DFT results

TiCo₄Ni [F-43m] / rev-vdW-DF2 / magnetic moment per atom 0.86 Bohr magnetons per atom
ordered Cd₀.₈Zn₀.₂S [I-4m2] / GGA-PBEsol / average electron effective mass 0.12 m_e
CeIrCoSi₂ [F222] / MACE-MPA-0 (machine-learned potential) / ΔEf -0.91 eV atom⁻¹
Cu₃IrIn₈ [Pm-3m], at 1.5 GPa / r2SCAN meta-GGA / volume per atom 20.6 Å3/atom
Cd₂Zn₄S₅Te [P3], biaxially strained by -4.5% in the (0001) plane / DFT-LDA / computed energy gap 1.19 eV
Ba₂MgAs₂ [Ibam] / MS0 / average electron effective mass 0.38 m_e
GeI3 [R-3], at 8 GPa / MACE-MPA-0+D3(BJ) (machine-learned potential) / volume per atom 29.9 Å3/atom
PdAu₂In₆ [C2/m], Immm configuration / r2SCAN meta-GGA / volume per atom 23.0 Å3/atom
LaNiO3 [Imma] / GGA-PBEsol / density of states within about 0.2 eV of the Fermi energy 0.363 states/eV per atom
Ti5Al2C3 [R-3m], -2% biaxial strain in the (11-20) plane / r2SCAN meta-GGA / lattice parameter along the a axis 3.025 Å / unit cell dimension c 47.55 Å / theoretical density 4.293 g/cm^3 / mean NN distance 2.221 Å / minimum first-shell distance around Ti 2.043 Å / maximum first-shell bond length around titanium 2.185 Å [experimental value: unstrained Ti5Al2C3 (R-3m): a = 3.064, c = 48.23 Å (powder, X-ray diffraction)]
P₂S₃ [P2₁/c] / DFT-LDA / average electron effective mass 1.06 m_e
C₂H₈CdN₂O₄Te₂ [P2₁/c], at 8 GPa / r2SCAN meta-GGA / directionally averaged hole effective mass (harmonic mean) 1.367 m_e
Ti3GaN [Cmcm] / MACE-MPA-0 (machine-learned potential) (remark: without LO-TO splitting) / highest Γ-point phonon frequency 505 cm^-1
La4Al2O [I4/mmm], +3.6% shear strain between [110] and [001] / HSE06 hybrid DFT / density of states within about 0.2 eV of the Fermi energy 0.518 states/eV per atom / strain energy per atom 2.064 meV per atom / shear stress 0.605 GPa
Hf₃ScAs₂ [P-4m2] / HSE06 hybrid DFT / computed energy gap 0.00 eV
Cs2Rh2NiS4 [Cmme] / r2SCAN meta-GGA / directionally averaged hole effective mass (harmonic mean) 1.241 m_e / energy relative to the ordered Fmmm structure -2.092 meV per atom
TeSe₂ [R-3m] / r²SCAN+rVV10 / computed lowest direct bandgap 0.158 eV
ZrNb₆C₂N₅ [Imm2] / HSE06 hybrid DFT / density of states within about 0.4 eV of the Fermi energy 0.334 states/eV per atom
bcc Cr / GGA-PBEsol / density of states within about 0.2 eV of the Fermi energy 0.694 states/eV per atom / average Fermi velocity 5.285 10⁵ m/s
Rb₂MgPo₂ [Ibam] / optB88-vdW / ΔEf -1.01 eV atom⁻¹
Ge5Si8C [R3m], -3% biaxial strain in the (0001) plane, other dimensions held / vdW-DF / density of states within about 0.4 eV of the Fermi energy 0.067 states/eV per atom / strain energy per atom 23.05 meV per atom / direction-averaged in-plane stress σip (positive for tension) -6.284 GPa
ordered Si₃.₅Ge₀.₅C₃ [R3m], at 1 GPa / r²SCAN-L / computed energy gap 0.00 eV
Ti2Au2AlIn [P-4m2] / HSEsol+SOC / volume per atom 19.0 Å3/atom
CaInAlSe₄ [I-4], biaxially strained by -1% in the (100) plane / GGA-PBEsol (remark: doubtful) / directionally averaged hole effective mass (harmonic mean) 0.577 m_e